CuNa3I4 (R-3m, rhombohedral), 0.5 GPa / PBE / lattice parameter along the a axis 4.393 Å / c-axis length 44.11 Å / ρ 4.326 g/cm³ / mean nearest-neighbor separation 3.099 Å / shortest center-to-vertex distance in the I coordination polyhedron 2.953 Å / longest I bond length in the first coordination shell 3.216 Å
AlTi4C2As (P-6m2, hexagonal) / r2SCAN / lattice parameter along the a axis 3.124 Å / c-axis length 12.89 Å / ρ 4.837 g/cm³ / mean nearest-neighbor separation 2.289 Å / shortest center-to-vertex distance in the Ti coordination polyhedron 2.130 Å / longest Ti bond length in the first coordination shell 2.140 Å
MgCdAsCl (R3m, rhombohedral), 1 GPa / PBEsol / lattice parameter along the a axis 4.366 Å / c-axis length 19.55 Å / ρ 3.813 g/cm³ / mean nearest-neighbor separation 2.522 Å / mean distance d_avg of the 3 nearest atoms from the Mg site 2.536 Å
Sn2CrNaO6 (C2/c, monoclinic) / PBE+U / lattice parameter along the a axis 10.59 Å / b-axis length 9.390 Å / c-axis length 5.253 Å / angle between the a and c axes of the conventional cell 90.30 degrees
NiPtCo6 (P-6m2, hexagonal), +0.8% [0001] uniaxial strain / PBEsol / lattice parameter along the a axis 5.022 Å / c-axis length 4.064 Å / ρ 11.37 g/cm³ / mean nearest-neighbor separation 2.452 Å / shortest center-to-vertex distance in the Pt coordination polyhedron 2.511 Å / longest Pt bond length in the first coordination shell 2.536 Å
LaLuAl2O6 (P-3m1) / r2SCAN / lattice parameter along the a axis 3.541 Å / c-axis length 11.40 Å / ρ 6.220 g/cm³ / mean nearest-neighbor separation 1.939 Å / shortest center-to-vertex distance in the Al coordination polyhedron 1.775 Å / longest Al bond length in the first coordination shell 1.795 Å
VFeNa2F7 (Ima2, orthorhombic) / PBE+U / lattice parameter along the a axis 10.68 Å / b-axis length 7.691 Å / c-axis length 7.377 Å
NbTiGe2Si2 (C2, monoclinic) / PBE / lattice parameter along the a axis 4.934 Å / b-axis length 8.522 Å / c-axis length 5.024 Å / ρ 6.165 g/cm³ / mean nearest-neighbor separation 2.600 Å / angle between the a and c axes of the conventional cell 119.2 degrees
W (Im-3m) / PBEsol / lattice parameter along the a axis 3.156 Å / ρ 19.42 g/cm³ / mean nearest-neighbor separation 2.733 Å; vs lab value: a = 3.165 Å (cubic, 293 K, asymmetric X-ray film method), density = 19.3 g/cm³ (cubic)
ilmenite NaBiO3 (R-3), at 4.5 GPa / PBE / lattice parameter along the a axis 5.601 Å / c-axis length 15.53 Å / ρ 6.611 g/cm³ / mean nearest-neighbor separation 2.148 Å / shortest center-to-vertex distance in the Bi coordination polyhedron 2.107 Å / longest Bi bond length in the first coordination shell 2.169 Å; vs lab value: NaBiO3 (R-3) at ambient pressure: a = 5.567, c = 15.989 Å (diffraction), density = 6.5 g/cm³ (given as relative density)
fluorite-type BaF2 / PBE / lattice parameter along the a axis 6.272 Å / ρ 4.720 g/cm³ / mean nearest-neighbor separation 2.716 Å; vs lab value: a = 6.2 Å, density = 4.893 g/cm³ (CaF2 type)
ZrPbO3 (P4mm, tetragonal), ε_biax = -0.75% in the (001) plane / PBEsol / lattice parameter along the a axis 4.083 Å / c-axis length 4.288 Å / ρ 8.048 g/cm³ / mean nearest-neighbor separation 2.125 Å / shortest center-to-vertex distance in the Zr coordination polyhedron 1.969 Å / longest Zr bond length in the first coordination shell 2.320 Å; vs lab value: unstrained ZrPbO3 (Pbam): density = 8.3 g/cm³
ordered Cd0.5Zn0.5Te (Cm, monoclinic), ε_biax = +3% in the (001) plane / r2SCAN / lattice parameter along the a axis 17.07 Å / b-axis length 4.592 Å / c-axis length 7.660 Å / ρ 5.493 g/cm³ / mean nearest-neighbor separation 2.723 Å / shortest center-to-vertex distance in the Cd coordination polyhedron 2.837 Å
AlMn7Sc4 (P-3m1, trigonal), -3% [11-20] uniaxial strain / r2SCAN / lattice parameter along the a axis 4.878 Å / c-axis length 8.325 Å / ρ 5.861 g/cm³ / mean nearest-neighbor separation 2.513 Å / shortest center-to-vertex distance in the Mn coordination polyhedron 2.288 Å / longest Mn bond length in the first coordination shell 3.052 Å
CdPd2Pt (C2/m, monoclinic), ε_biax = +1.5% in the (100) plane / PBEsol / lattice parameter along the a axis 9.076 Å / b-axis length 2.876 Å / c-axis length 4.952 Å / ρ 13.60 g/cm³ / mean nearest-neighbor separation 2.758 Å / shortest center-to-vertex distance in the Pt coordination polyhedron 2.749 Å
Au2PTe3I2 (Pm, monoclinic), ε_biax = -2% in the (001) plane / PBE / lattice parameter along the a axis 4.491 Å / b-axis length 3.987 Å / c-axis length 13.51 Å / ρ 7.290 g/cm³ / mean nearest-neighbor separation 2.799 Å / shortest center-to-vertex distance in the Te coordination polyhedron 2.518 Å